At the HSE06 level, rhombohedral Na2InBiI6 (R3) shows a V/N of 42.7 A^3/atom.
According to r²SCANh, low-pressure Mg3BN3 has a V/N of 12.3 A^3/atom. Measurements on it find a volume of 12.46 Å³/atom (diffraction).
According to PBEsol+D3, tetragonal Mg2CuAlSe4 (I-42m) has a V/N of 23.5 A^3/atom.
According to GFN1-xTB (tight binding), In4P2AsSb (P-4m2) has a V/N of 28.7 A^3/atom.
At the vdW-DF-cx level, tetragonal Cs2KRbCa4Sb4 (I4mm) shows a V/N of 40.9 A^3/atom.
At the PBEsol level, tetragonal Au2MgZnAs2 (P-4m2) shows a V/N of 19.5 A^3/atom.
At the PBEsol level, orthorhombic GaAl2As3 (Immm) shows a V/N of 18.4 A^3/atom.
According to PET-OMat-S (machine-learned potential), orthorhombic ordered TaW1.5Mo0.5 (Amm2) has a V/N of 16.7 A^3/atom.
At the HSE06 level, rhombohedral PtAl4 (R-3m) shows a V/N of 15.9 A^3/atom.
At the PBEsol level, ZnAlSbS (R3m) shows a V/N of 24.4 A^3/atom.
At the r2SCAN level, rhombohedral Mo2Si3C5 (R3m) shows a V/N of 11.4 A^3/atom.
At the MACE-MPA-0 (machine-learned potential) level, Mg2AlNbO6 (Fm-3m) shows a V/N of 11.2 A^3/atom.
At the PBEsol level, orthorhombic Co2NbSi2 (Fmmm) (remark: doubtful: it relaxed to a cell whose proportions differ from the given one's by over 8%) shows a V/N of 12.5 A^3/atom.
According to mBEEF, trigonal CsLuCdBr6 (P312) has a V/N of 40.6 A^3/atom.
At the rVV10 level, monoclinic C4S6 (P21/c) shows a V/N of 19.1 A^3/atom. In experiments on it, the volume is 19.03 Å³/atom (293 K, diffraction).
At the HSE06 level, trigonal Zn6S3Se2Te (P3m1) (+1.5% biaxial strain in the (0001) plane) shows a V/N of 22.9 A^3/atom.
At the PBEsol level, tetragonal Sc3ZnAl2 (P4/mmm) (+3% biaxial strain in the (110) plane) shows a V/N of 19.4 A^3/atom.
According to AM05, Ca3Ag2Si (P4/mmm) has a V/N of 23.3 A^3/atom.
At the PET-OMAD-S (machine-learned potential) level, Sc2O2Te (P-3m1) shows a V/N of 15.5 A^3/atom.
According to LDA, cubic GeTe (Fm-3m) has a V/N of 25.0 A^3/atom. Experimentally, it has a volume of 26.81 Å³/atom (diffraction).
According to PBEsol, monoclinic Sr2SbSnAs (P21/m) has a V/N of 33.3 A^3/atom.
At the GFN1-xTB (tight binding) level, monoclinic GaAl3As2PSb (Cm) shows a V/N of 22.9 A^3/atom.
At the PBEsol level, monoclinic Li2NaInI4 (P2/m) shows a V/N of 31.1 A^3/atom.
At the Stillinger-Weber (force field) level, wurtzite ZnTe (P63mc) (at 1 GPa) shows a V/N of 27.9 A^3/atom. Experimentally, ZnTe (P63mc) at ambient pressure has a volume of 27.59 Å³/atom (diffraction).